Calculations on Ga3B4P7 (I-4m2) (-3% biaxial strain in the (100) plane) with DFT (PBEsol) yield a mean atomic volume of 14.2 A^3/atom. Calculations on Ca4MgS5 (Immm) with r2SCAN meta-GGA yield a mean atomic volume of 22.0 A^3/atom. Calculations on Ag2HgSiSe4 (Pmn21) with DFT-LDA yield a mean atomic volume of 24.4 A^3/atom. With HSE06 hybrid DFT, we obtain for RhNiCu (P4mm) (remark: doubtful) a mean atomic volume of 12.6 A^3/atom. With r2SCAN meta-GGA, we obtain for RhAg4 (I4/m) a mean atomic volume of 16.5 A^3/atom. Calculations on MgZn2O3 (I4/mmm) (at a pressure of 1.5 GPa) with rigid-ion Morse (force field) yield a mean atomic volume of 9.1 A^3/atom. Calculations on Al2WO6 (P-31m) (-1.2% biaxial strain in the (0001) plane) with DFT (PBEsol) yield a mean atomic volume of 9.2 A^3/atom. As measured, CdO (Fm-3m) has a volume of 12.94 Å³/atom (diffraction). Calculations on CdO (Pm-3m) with r2SCAN meta-GGA yield a mean atomic volume of 12.2 A^3/atom. Calculations on MgHf2Ti (P4/mmm) with r²SCAN-L yield a mean atomic volume of 20.8 A^3/atom. Calculations on Ra2Be4AsP3 (Amm2) with HSE06 hybrid DFT yield a mean atomic volume of 19.1 A^3/atom. Calculations on BeSe (P42/mnm) (uniaxial [001] strain of -2%) with PBEsol0 yield a mean atomic volume of 17.4 A^3/atom. Calculations on Mg2ZrCu (I4/mmm) with BLYP yield a mean atomic volume of 19.9 A^3/atom. With r2SCAN meta-GGA, we obtain for In2BiSbSe4 (P2/m) ((001) in-plane biaxial strain of -1.6%) a mean atomic volume of 27.5 A^3/atom. With r2SCAN meta-GGA, we obtain for Li3SbTe4 (I-42m) a mean atomic volume of 32.4 A^3/atom. With PET-OMat-S (machine-learned potential), we obtain for YZrIr2Al (I-4m2) (-1.2% uniaxial strain along [001]) a mean atomic volume of 20.0 A^3/atom. Calculations on In4Al2NSbAs4 (Pm) (uniaxial [100] strain of +1.5%) with r²SCAN+SOC yield a mean atomic volume of 25.2 A^3/atom. Calculations on Ag4TeSe5 (I4/m) with r2SCAN meta-GGA yield a mean atomic volume of 21.8 A^3/atom. With MACE-MPA-0 (machine-learned potential), we obtain for Hf3NbN4 (P-6m2) a mean atomic volume of 11.4 A^3/atom. With DFT (PBEsol), we obtain for Zr2As2TeSe (Imm2) a mean atomic volume of 21.1 A^3/atom. Calculations on Na4AlInI6 (C2/m) with r2SCAN meta-GGA yield a mean atomic volume of 36.1 A^3/atom. With BEEF-vdW, we obtain for Hf3Se4Te2 (P-3m1) a mean atomic volume of 29.1 A^3/atom. Calculations on TiW2O8 (P-3m1) with r²SCAN+D3(BJ) yield a mean atomic volume of 15.0 A^3/atom. With r²SCAN+SOC, we obtain for In4PBiSb2 (Amm2) a mean atomic volume of 33.5 A^3/atom. Calculations on Al3BNP3 (Cm) (at a pressure of 6 GPa) with DFT (PBEsol) yield a mean atomic volume of 14.7 A^3/atom. With DFT (PBEsol), we obtain for BeZn3Se2Te2 (Pmm2) (at 1.5 GPa) a mean atomic volume of 23.0 A^3/atom. Calculations on In2TaNbO8 (P2) (-0.75% biaxial strain in the (010) plane) with DFT (PBEsol) yield a mean atomic volume of 12.0 A^3/atom. With SevenNet-0 (machine-learned potential), we obtain for NbCoCu4 (F-43m) a mean atomic volume of 12.6 A^3/atom. With DFT-LDA, we obtain for ZrPtZn (Cmcm) a mean atomic volume of 16.5 A^3/atom. Calculations on Cd5SSe4 (R3m) with r2SCAN meta-GGA yield a mean atomic volume of 28.1 A^3/atom. With DFT (PBEsol), we obtain for HfTaNbAu (I4/mmm) a mean atomic volume of 18.1 A^3/atom. With r²SCAN+D3(BJ), we obtain for FrBe2BO3F2 (R32) a mean atomic volume of 13.9 A^3/atom. Calculations on Ag4ZnCuAl2 (Cmmm) with DFT (PBEsol) yield a mean atomic volume of 15.1 A^3/atom.